Simulation summary

| Formula | Space group | System | Method | Atomic volume [Å³/atom] | experiment |
|---|---|---|---|---|---|
| AgGdGe | P6̄2m, No. 189 | biaxial ε_∥ = +0.8%, (0001) plane | PBEsol | 20.5 | unstrained AgGdGe (P-62m): volume 20.92 Å³/atom (diffraction) |
| SnPt₂Si | Pmn2₁, No. 31 | biaxial ε_∥ = +2%, (001) plane | PBEsol | 17.3 | - |
| Cu₂AgCo | P2/m, No. 10 | - | EAM (force field) | 13.3 | - |
| Ti₂ZrPb₃O₉ | P4mm, No. 99 | +3% [110] uniaxial strain | PBE | 14.1 | - |
| Sr2ZrHfO6 | P4/mcc | - | PBEsol | 13.6 | - |
| Si₂CGe | P3m1, No. 156 | - | r2SCAN | 15.2 | - |
| rutile titania | P4₂/mnm, No. 136 | biaxial ε_∥ = -1.5%, (001) plane | GFN1-xTB (tight binding) | 9.1 | unstrained TiO2 (P42/mnm): volume 10.39 Å³/atom (diffraction) |
| Ga₂PAs | Pmn2₁, No. 31 | biaxial ε_∥ = +2%, (001) plane | r2SCAN | 22.2 | - |
| In₂TeS | Fmmm, No. 69 | biaxial ε_∥ = +1%, (100) plane | PET-MAD-S 1.6 (machine-learned potential) | 30.5 | - |
| SiWO₄ | Cmmm, No. 65 | - | r²SCAN+D3(BJ) | 9.3 | - |
| Sn | Fm-3m | - | SCAN | 27.7 | Sn (I41/amd): volume 27.06 Å³/atom (298 K, diffraction) |
| Pd3Ni3Mn2N2 | P4mm | +0.8% uniaxial strain along [001] | SevenNet-l3i5 (machine-learned potential) | 12.5 | - |
| WC (tungsten carbide) | P6₃mc, No. 186 | - | PBEsol | 12.4 | WC (P-6m2): volume 10.32 Å³/atom (diffraction) |
| OsK₂Cl₅Br | I4mm, No. 107 | - | PBE | 28.5 | - |
| InGa2AlSb4 | Pmm2 | at 2 GPa | PET-OMat-S (machine-learned potential) | 30.3 | - |
| AlBSb₂ | P4̄m2, No. 115 | - | MACE-MPA-0 (machine-learned potential) | 23.8 | - |